| crystal | symmetry | experiment | functional | remark | result |
|---|---|---|---|---|---|
| PtIr3Ta2Mg2 | No. 132 | - | PBE | - | computed band-gap energy 0.00 eV |
| NiGe2 | No. 225 | - | r2SCAN | - | V/N 15.3 Å³/atom |
| CaMg2N2 | P-3m1 | band gap = 3.2 eV (trigonal P-3m1, powder, 300 K, diffuse reflectance) | DD-RSH-CAM | - | computed band-gap energy 3.73 eV |
| MnSbF8 | No. 4 | - | r2SCAN | the magnetic order is undecided | largest local moment 3.11 Bohr magnetons; magnetization 0.30 T; energy advantage of parallel spin alignment over the best alternative arrangement 0.0 meV per magnetic atom |
| AlCuCoSc | No. 216 | - | r2SCAN | - | largest local moment 1.56 Bohr magnetons; magnetization 0.00 T; magnitude of the spin polarization at the Fermi level 0.0 %; energy advantage of parallel spin alignment over the best alternative arrangement -41.5 meV per magnetic atom |
| Ni2LaGe2 | No. 129 | - | r2SCAN | - | formation energy per atom -0.70 eV per atom |
| GdTiO3 | Pnma | saturation moment per atom = 1.16 μB (at high field, magnetization) | PBE | - | net spin moment 1.20 Bohr magnetons per atom |
| Y2MgGeO6 | P21/c | - | PBE | - | V/N 11.3 Å³/atom |
| Ni4TiAs2 | No. 136 | - | r2SCAN | - | net spin moment 0.12 Bohr magnetons per atom |
| Zn2Li5P3 | No. 44 | - | LAK | - | formation energy per atom -0.68 eV per atom |
| Mg3Rh | C2/m | - | r2SCAN | - | density ρ 4.08 g cm⁻³; signed distance to the hull of all other phases (positive above) 28 meV atom⁻¹; atomisation energy per atom 2.96 eV per atom; total DOS at the Fermi energy 0.37 per eV per atom |
| Zn2Eu2As3 | No. 12 | - | PBE | - | net spin moment 1.98 Bohr magnetons per atom |
| Na6(SO4)2ClF | Fm-3m | density = 2.5 g/cm³ (sulphohalite) | r2SCAN | - | density ρ 2.53 g cm⁻³; signed distance to the hull of all other phases (positive above) -8 meV atom⁻¹; atomisation energy per atom 4.17 eV per atom |
| PdHfP | No. 62 | - | r2SCAN | - | net spin moment 0.00 Bohr magnetons per atom |
| Pt2NaB2 | No. 70 | - | r2SCAN | - | net spin moment 0.00 Bohr magnetons per atom |
| LiLu2O3(OH) | R3m | - | PBE0 | - | computed band-gap energy 5.82 eV |